Calculated properties

MoSeTe (P-6m2) was studied in r2SCAN+D3(BJ), where its a-axis lattice constant equals 3.413 Å, its unit cell dimension c equals 13.57 Å, its mass density equals 7.339 g cm⁻³, its mean nearest-neighbour distance equals 2.624 Å, its shortest Te–neighbor distance in the first coordination shell equals 2.697 Å and its d_max from Te to its first coordination shell equals 2.697 Å.

Within DFT-PBEsol, In2Ga2AlAs5 (R3m) is found to have an a-axis lattice constant of 4.123 Å, a unit cell dimension c of 50.66 Å, a mass density of 5.147 g cm⁻³, a mean nearest-neighbour distance of 2.486 Å, a shortest Al–neighbor distance in the first coordination shell of 2.445 Å and a d_max from Al to its first coordination shell of 2.498 Å.

FeVCs2F8 (P2/c) was studied in PBE+U, where its a-axis lattice constant equals 7.923 Å, its cell parameter along the b axis equals 6.700 Å, its unit cell dimension c equals 11.20 Å and its lattice angle β of the conventional cell equals 134.9 deg.

Within DFT-r2SCAN, ordered Ta0.25Nb0.75Se2 (P2/m) (+1% biaxial strain in the (100) plane) is found to have an a-axis lattice constant of 5.831 Å, a cell parameter along the b axis of 3.526 Å, a unit cell dimension c of 13.26 Å, a mass density of 6.649 g cm⁻³, a mean nearest-neighbour distance of 2.565 Å and a shortest Nb–neighbor distance in the first coordination shell of 2.564 Å.

Within PBE+U, TlCrSiO4 (P213) is found to have an a-axis lattice constant of 7.967 Å.

Cs4TiGeCl12 (R-3m) was studied in DFT-PBEsol, where its a-axis lattice constant equals 7.218 Å, its unit cell dimension c equals 35.32 Å, its mass density equals 3.369 g cm⁻³ and its mean nearest-neighbour distance equals 2.611 Å.

Al3NiRu (I4mm) (at 2.5 GPa) was studied in DFT-PBE, where its a-axis lattice constant equals 3.073 Å, its unit cell dimension c equals 13.97 Å, its mass density equals 6.060 g cm⁻³, its mean nearest-neighbour distance equals 2.524 Å, its shortest Ni–neighbor distance in the first coordination shell equals 2.484 Å and its d_max from Ni to its first coordination shell equals 3.073 Å.

Na3SbAs2Cl2 (Fmm2) (at 6 GPa) was studied in DFT-PBEsol, where its a-axis lattice constant equals 8.884 Å, its cell parameter along the b axis equals 11.22 Å, its unit cell dimension c equals 6.479 Å, its mass density equals 4.231 g cm⁻³, its mean nearest-neighbour distance equals 2.747 Å and its shortest Na–neighbor distance in the first coordination shell equals 2.746 Å.

K4OI2 (I4/mmm) was studied in DFT-PBE, where its a-axis lattice constant equals 5.359 Å, its unit cell dimension c equals 17.73 Å, its mass density equals 2.779 g cm⁻³, its mean nearest-neighbour distance equals 2.924 Å, its shortest I–neighbor distance in the first coordination shell equals 3.658 Å and its d_max from I to its first coordination shell equals 3.790 Å.

Within DFT-PBEsol, C5Si7 (P3m1) (at 6 GPa) (remark: doubtful: the k-mesh, or the interpolation on it, may be too coarse) is found to have an a-axis lattice constant of 3.073 Å, a unit cell dimension c of 16.56 Å, a mass density of 3.145 g cm⁻³, a mean nearest-neighbour distance of 1.834 Å, a shortest Si–neighbor distance in the first coordination shell of 1.868 Å and a d_max from Si to its first coordination shell of 1.897 Å.

Sn2Au3Co3 (Amm2) (-1% uniaxial strain along [100]) was studied in DFT-PBEsol, where its a-axis lattice constant equals 4.038 Å, its cell parameter along the b axis equals 5.652 Å, its unit cell dimension c equals 11.35 Å, its mass density equals 12.88 g cm⁻³, its mean nearest-neighbour distance equals 2.584 Å and its shortest Sn–neighbor distance in the first coordination shell equals 2.631 Å.

Within DFT-PBEsol, SnSiGe2 (R3m) is found to have an a-axis lattice constant of 4.117 Å, a unit cell dimension c of 40.50 Å, a mass density of 4.895 g cm⁻³ and a mean nearest-neighbour distance of 2.476 Å.

Within DFT-PBEsol, FeRuS4 (P2/m) (+1.5% biaxial strain in the (010) plane) is found to have an a-axis lattice constant of 4.523 Å, a cell parameter along the b axis of 3.421 Å, a unit cell dimension c of 5.560 Å, a mass density of 5.504 g cm⁻³, a mean nearest-neighbour distance of 2.256 Å and a shortest Fe–neighbor distance in the first coordination shell of 2.239 Å.

Co3Fe3O8 (R-3m) was studied in PBE+U, where its a-axis lattice constant equals 5.974 Å and its unit cell dimension c equals 14.49 Å.

Within DFT-PBE, ordered Hf0.5Ti0.5O2 (I-4m2) is found to have an a-axis lattice constant of 3.911 Å, a unit cell dimension c of 10.15 Å, a mass density of 6.213 g cm⁻³, a mean nearest-neighbour distance of 1.997 Å, a shortest O–neighbor distance in the first coordination shell of 1.989 Å and a d_max from O to its first coordination shell of 2.152 Å. As measured, Hf0.5Ti0.5O2 (Pbcn) has a density of 7.21 g/cm³.

Within PBE+D3(BJ), MoWS3Se (Cm) (-1% biaxial strain in the (100) plane) is found to have an a-axis lattice constant of 25.20 Å, a cell parameter along the b axis of 3.151 Å, a unit cell dimension c of 5.458 Å, a mass density of 7.142 g cm⁻³, a mean nearest-neighbour distance of 2.417 Å and a shortest W–neighbor distance in the first coordination shell of 2.389 Å.

Cu5Ni2 (C2/m) was studied in DFT-PBEsol, where its a-axis lattice constant equals 8.273 Å, its cell parameter along the b axis equals 2.496 Å, its unit cell dimension c equals 7.481 Å, its mass density equals 9.399 g cm⁻³, its mean nearest-neighbour distance equals 2.478 Å and its lattice angle β of the conventional cell equals 95.68 deg.

Pb2HfTiO6 (Pmm2) was studied in DFT-PBEsol, where its a-axis lattice constant equals 4.024 Å, its cell parameter along the b axis equals 7.945 Å, its unit cell dimension c equals 4.202 Å, its mass density equals 9.105 g cm⁻³, its mean nearest-neighbour distance equals 2.041 Å and its closest interatomic contact involving lead equals 2.473 Å.

Sr2GeMnO6 (P-3m1) (at 6 GPa) was studied in DFT-PBEsol (remark: not the ground state), where its a-axis lattice constant equals 5.325 Å, its unit cell dimension c equals 4.757 Å, its mass density equals 5.669 g cm⁻³, its mean nearest-neighbour distance equals 2.042 Å, its shortest Mn–neighbor distance in the first coordination shell equals 1.885 Å and its d_max from Mn to its first coordination shell equals 1.885 Å.

Within PBE+D3(BJ), SnCuO2 (P4mm) is found to have an a-axis lattice constant of 3.858 Å, a unit cell dimension c of 4.044 Å, a mass density of 5.909 g cm⁻³, a mean nearest-neighbour distance of 2.035 Å, a shortest O–neighbor distance in the first coordination shell of 1.960 Å and a d_max from O to its first coordination shell of 1.960 Å.

Within DFT-PBEsol, Rh3Mo2 (P-3m1) (at 20 GPa) is found to have an a-axis lattice constant of 2.659 Å, a unit cell dimension c of 22.00 Å, a mass density of 12.34 g cm⁻³, a mean nearest-neighbour distance of 2.619 Å, a shortest Mo–neighbor distance in the first coordination shell of 2.605 Å and a d_max from Mo to its first coordination shell of 2.834 Å.

NiCoFe2 (P4/mmm) was studied in DFT-PBEsol, where its a-axis lattice constant equals 2.884 Å, its unit cell dimension c equals 15.83 Å, its mass density equals 8.673 g cm⁻³, its mean nearest-neighbour distance equals 2.426 Å, its shortest Fe–neighbor distance in the first coordination shell equals 2.413 Å and its d_max from Fe to its first coordination shell equals 2.884 Å.

Hg2AsF (R3m) was studied in DFT-PBE, where its a-axis lattice constant equals 4.471 Å, its unit cell dimension c equals 18.59 Å, its mass density equals 7.664 g cm⁻³, its mean nearest-neighbour distance equals 2.545 Å, its shortest As–neighbor distance in the first coordination shell equals 2.570 Å and its d_max from As to its first coordination shell equals 2.602 Å.

MoW5 (Cmmm) (-3% uniaxial strain along [100]) was studied in DFT-PBE, where its a-axis lattice constant equals 3.084 Å, its cell parameter along the b axis equals 4.547 Å, its unit cell dimension c equals 13.58 Å, its mass density equals 17.70 g cm⁻³, its mean nearest-neighbour distance equals 2.737 Å and its shortest Mo–neighbor distance in the first coordination shell equals 2.731 Å.

Within DFT (LDA), Nb5N6 (P63/mcm) (+1.5% biaxial strain in the (11-20) plane) is found to have an a-axis lattice constant of 5.200 Å, a unit cell dimension c of 10.42 Å, a mass density of 7.565 g cm⁻³, a mean nearest-neighbour distance of 2.134 Å, a shortest Nb–neighbor distance in the first coordination shell of 2.123 Å and a d_max from Nb to its first coordination shell of 2.180 Å. Experimentally, unstrained Nb5N6 (P63/mcm) has a = 5.193, c = 10.38 Å (diffraction).

Within DFT-PBEsol, VNb2Hf2C5 (R3m) (at 3 GPa) is found to have an a-axis lattice constant of 3.144 Å, a unit cell dimension c of 38.21 Å, a mass density of 9.957 g cm⁻³, a mean nearest-neighbour distance of 2.201 Å, a shortest V–neighbor distance in the first coordination shell of 2.125 Å and a d_max from V to its first coordination shell of 2.144 Å.

Within DFT-PBE, Sr2TiRuO6 (P4/mmm) is found to have an a-axis lattice constant of 5.614 Å, a unit cell dimension c of 3.889 Å, a mass density of 5.693 g cm⁻³ and a mean nearest-neighbour distance of 2.120 Å.

Within PBE+D3(BJ), TaAsI (R3m) (at 1 GPa) is found to have an a-axis lattice constant of 3.507 Å, a unit cell dimension c of 37.60 Å, a mass density of 9.524 g cm⁻³, a mean nearest-neighbour distance of 2.704 Å and a mean I-site bond distance (CN = 3) of 2.816 Å.

Ru6Ir (P-3m1) was studied in DFT-r2SCAN, where its a-axis lattice constant equals 2.711 Å, its unit cell dimension c equals 30.04 Å, its mass density equals 13.87 g cm⁻³, its mean nearest-neighbour distance equals 2.642 Å, its shortest Ru–neighbor distance in the first coordination shell equals 2.612 Å and its d_max from Ru to its first coordination shell equals 2.711 Å.

ReNbS4 (P-6m2) (at 2 GPa) was studied in rev-vdW-DF2, where its a-axis lattice constant equals 3.252 Å, its unit cell dimension c equals 11.56 Å, its mass density equals 6.388 g cm⁻³, its mean nearest-neighbour distance equals 2.429 Å, its shortest S–neighbor distance in the first coordination shell equals 2.400 Å and its d_max from S to its first coordination shell equals 2.458 Å.

GaSc2YN4 (I4/mmm) was studied in DFT-r2SCAN, where its a-axis lattice constant equals 4.633 Å, its unit cell dimension c equals 8.850 Å, its mass density equals 5.326 g cm⁻³ and its mean nearest-neighbour distance equals 2.175 Å.

RbC8 (P6/mmm) (+2% uniaxial strain along [0001]) was studied in DFT (LDA), where its a-axis lattice constant equals 4.932 Å, its mass density equals 2.547 g cm⁻³, its mean nearest-neighbour distance equals 1.615 Å, its shortest C–neighbor distance in the first coordination shell equals 1.423 Å, its d_max from C to its first coordination shell equals 1.424 Å and its strain averaged over the two transverse directions equals -0.033 %.